In experiments on HfNBr (Pmmn), the volume is 21.12 Å³/atom (diffraction). Calculations on HfNBr (space group Pmmn) with PET-OMAD-S+D3(BJ) (machine-learned potential) yield an atomic volume of 19.7 Å³ per atom.
Calculations on AgAuInPd (space group No. 119) with optPBE-vdW yield an atomic volume of 18.2 Å³ per atom.
With BEEF-vdW, we obtain for K2BaO2 (space group P-3m1) an atomic volume of 23.4 Å³ per atom.
Calculations on SnTe2 (space group P21/c) with rVV10 yield an atomic volume of 36.9 Å³ per atom.
With r²SCAN, we obtain for Cl$_6$CsNb (space group No. 148) (P = 6 GPa) an atomic volume of 23.7 Å³ per atom.
In the lab, Rh (Fm-3m) shows a volume of 13.75 Å³/atom (diffraction). With PBEsol, we obtain for Rh (space group P63/mmc) an atomic volume of 13.5 Å³ per atom.
With HSE06, we obtain for Ca$_2$NiRhZn (space group No. 8) an atomic volume of 19.8 Å³ per atom.
Calculations on AgGaSTe (space group No. 9) with PBEsol yield an atomic volume of 25.0 Å³ per atom.
Calculations on BiCuOTe (space group No. 129) (-0.75% [100] uniaxial strain) with HSEsol+SOC yield an atomic volume of 18.8 Å³ per atom.
Calculations on Cs$_4$PbSb$_4$Sn$_3$ (space group No. 156) with PBEsol yield an atomic volume of 40.3 Å³ per atom.
Calculations on AgAsAuO$_8$PSr$_2$ (space group No. 38) with HSE06 yield an atomic volume of 14.8 Å³ per atom.
Calculations on S$_2$SeY$_2$ (space group No. 71) with PET-OMAD-S (machine-learned potential) yield an atomic volume of 26.6 Å³ per atom.
With r2SCAN0+SOC, we obtain for Li2CdSiSeTe3 (space group Cm) an atomic volume of 28.4 Å³ per atom.
Calculations on BrHOPb (space group No. 186) with vdW-DF2 yield an atomic volume of 22.4 Å³ per atom.
With r²SCAN, we obtain for RbKAuAs (space group P21/m) an atomic volume of 31.2 Å³ per atom.
Calculations on Ga4P3Sb (space group I-42m) with PET-OMat-S (machine-learned potential) yield an atomic volume of 22.9 Å³ per atom.
With r2SCAN-L, we obtain for AlAsB$_2$P$_2$ (space group No. 119) (ε$_{biax}$ = +2% in the (001) plane) an atomic volume of 15.5 Å³ per atom.
Calculations on Al$_3$Cu$_3$Ni$_2$ (space group No. 189) with r²SCAN yield an atomic volume of 12.3 Å³ per atom.
Calculations on Lu$_4$O (space group No. 221) with PBEsol yield an atomic volume of 21.1 Å³ per atom.
With r2SCANh, we obtain for ordered In$_{0.4}$Al$_{0.6}$As (space group No. 119) (P = 3 GPa) an atomic volume of 23.8 Å³ per atom.
Calculations on Al$_2$GaHf (space group No. 123) with PBEsol yield an atomic volume of 16.5 Å³ per atom.
Calculations on ordered MgSn$_{0.5}$Ge$_{0.5}$As$_2$ (space group No. 82) with PBEsol yield an atomic volume of 26.0 Å³ per atom.
Calculations on ordered Na$_{0.75}$Li$_{0.25}$HSe (space group No. 1) with r²SCAN yield an atomic volume of 23.1 Å³ per atom.
With HSE06, we obtain for C$_2$Hf$_2$NbTi (space group No. 6) an atomic volume of 15.0 Å³ per atom.
Measurements on ZnSe (F-43m) find a volume of 22.76 Å³/atom (diffraction). Calculations on ZnSe (space group P3m1) with PBEsol yield an atomic volume of 22.4 Å³ per atom.
Calculations on NbSi$_4$W (space group No. 129) with LDA yield an atomic volume of 13.8 Å³ per atom.
Calculations on AgBr$_2$Na (space group No. 166) with TM yield an atomic volume of 24.4 Å³ per atom.
With rVV10, we obtain for ZrMoTe4 (space group Pmmn) an atomic volume of 28.7 Å³ per atom.
With LDA, we obtain for ordered Al$_{0.25}$In$_{0.75}$N (space group No. 221) an atomic volume of 11.5 Å³ per atom.
With PBEsol, we obtain for AuNi$_2$Pt$_3$ (space group No. 123) (P = 7.5 GPa) an atomic volume of 13.5 Å³ per atom.
Calculations on SrCaAu2Zn (space group Imm2) with r2SCAN+SOC yield an atomic volume of 24.3 Å³ per atom.
Calculations on B$_2$CrMo (space group No. 38) with HISS yield an atomic volume of 9.1 Å³ per atom.